B2 VRu (space group Pm-3m); SevenNet-l3i5 (machine-learned potential); volume 13.7 A^3/atom [lab value: volume 13.37 Å³/atom (diffraction)]
KCsCAs₂ (space group C2/m, #12), (4+4) SL; PBEsol; volume 34.9 A^3/atom
ordered Ba₀.₅Sr₀.₅O (space group P3̄m1, #164), (2+2) SL; PET-OMAD-S (machine-learned potential); volume 18.3 A^3/atom
ordered Zr₂Se₀.₅S₀.₅ (space group C2/m, #12); SevenNet-0 (machine-learned potential); volume 21.1 A^3/atom
rutile-type ruthenium(IV) oxide; PBEsol; volume 10.3 A^3/atom [lab value: volume 10.45 Å³/atom (diffraction)]
Sc₂LiNaS₄ (space group P3m1, #156), (1+1) SL; vdW-DF2; volume 20.4 A^3/atom
InScO₃ (space group R3c, #161); r2SCAN; volume 12.3 A^3/atom
Sn₂AuPdCu₂ (space group I4mm, #107), (1+1) SL; PBEsol; volume 17.0 A^3/atom
FeVMnSi (space group I4̄m2, #119), (3+3) SL; SevenNet-0 (machine-learned potential); volume 11.3 A^3/atom
La2CoNi (space group P-3m1), 3 + 3 superlattice; PBEsol; volume 21.6 A^3/atom
Pt₂MgSi₂ (space group Cmcm, #63); PBEsol; volume 16.3 A^3/atom
RuPd (space group P6̄m2, #187), (1+1) SL; PET-OMAD-S (machine-learned potential); volume 13.9 A^3/atom
Cu2AuGaSe4 (space group I-42m); r2SCAN; volume 22.2 A^3/atom
ordered Al₀.₅In₀.₅Se (space group P4/mmm, #123), (1+1) SL; r2SCAN; volume 22.9 A^3/atom
Ti₄PtRh₂ (space group R3̄m, #166); PET-OMat-S (machine-learned potential); volume 16.4 A^3/atom
Ti2Pb (space group Cmcm); PET-OMat-S (machine-learned potential); volume 19.4 A^3/atom